Crystal & Space group & System & Theory & Remark & Result & lab value \\
\hline
aluminum niobate & Pbcn, No. 60 & - & r2SCAN+D3(BJ)-ATM & doubtful & electron effective mass 1.04 mₑ & - \\
ordered CsCaCl$_{2.5}$Br$_{0.5}$ & Cmmm, No. 65 & - & rev-vdW-DF2 & doubtful & m$_h$* (harmonic average over directions) 1.759 mₑ & - \\
LuNi$_5$ & P6/mmm, No. 191 & - & WC & - & DOS near E$_F$ (about ±0.2 eV) 1.003 states/eV per atom; spin polarisation near the Fermi level -24.37 %; largest local magnetic moment (spin contribution) 0.341 μB & - \\
ordered LaGa$_{0.5}$Al$_{0.5}$O$_3$ & C2/m, No. 12 & -0.5% biaxial strain in the (001) plane & LDA & - & electron effective mass 0.68 mₑ & - \\
ordered NaMnP$_{0.25}$As$_{0.75}$ & P4mm, No. 99 & - & GGA-PBEsol & - & calculated smallest direct gap 0.293 eV & - \\
La$_3$Ni$_8$B$_4$C$_2$ & Fmmm, No. 69 & - & GGA-PBE & - & cell volume per atom 12 Å3/atom & - \\
Mn$_3$ZnN & Pm$\bar{3}$m, No. 221 & - & GGA-PBEsol & - & ρ 7.810 g cm⁻³; mean distance to the closest neighbouring atom 2.020 Å; lattice parameter a 3.731 Å; mean bond length between the Zn site and its 12 nearest neighbours 2.638 Å & a = 3.902 Å (Mn4N type, 293 K) \\
ordered Si$_{0.5}$Ge$_{0.5}$ & Ama2, No. 40 & -0.8% uniaxial strain along [100] & PET-MAD-S 1.6 (machine-learned potential) & - & cell volume per atom 21 Å3/atom & - \\
VCrCl$_6$ & - & nanosheet & GGA-PBEsol & - & largest local magnetic moment (spin contribution) 2.855 μB & - \\
ordered PbS$_{0.5}$Se$_{0.5}$ & R$\bar{3}$m, No. 166 & - & PET-OMat-S (machine-learned potential) & - & Voigt–Reuss–Hill shear modulus 24.33 GPa; Young's modulus E in the Hill approximation 62.45 GPa; C$_{11}$ 79.25 GPa; C$_{12}$ 27.02 GPa; C$_{13}$ 38.20 GPa; C$_{33}$ 66.77 GPa & - \\
Au$_5$Sn & R32, No. 155 & +1.6% biaxial strain in the (10-10) plane & r²SCAN & - & unit-cell edge length c 14.67 Å; ρ 16.42 g cm⁻³; mean distance to the closest neighbouring atom 2.901 Å; shortest center-to-vertex distance in the Au coordination polyhedron 2.876 Å; distance from Au to its farthest first-shell neighbor 3.036 Å; ε$_{zz}$ (z normal to the (10$\bar{1}$0) plane) -2.159 % & unstrained Au5Sn (ζ', hcp, R32): density 17.08 g/cm³; unstrained Au5Sn (R32): a = 5.092, c = 14.333 Å (diffraction) \\
InGaO$_3$ & Cm, No. 8 & +0.8% uniaxial strain along [001] & GGA-PBEsol & - & electron effective mass 0.18 mₑ & - \\
Ga2AlSb3 & Imm2 & - & GGA-PBE & - & cell volume per atom 30 Å3/atom & - \\
hexagonal potassium antimonide & - & - & LDA & - & cell volume per atom 39 Å3/atom & volume 42.02 Å³/atom (diffraction) \\
Ba$_2$BiTaO$_6$ & Pmm2, No. 25 & - & mBJ & - & electron effective mass 1.44 mₑ & - \\
nitratine (sodium nitrate) & - & - & GLLB-SC & - & calculated band gap 5.6 eV & - \\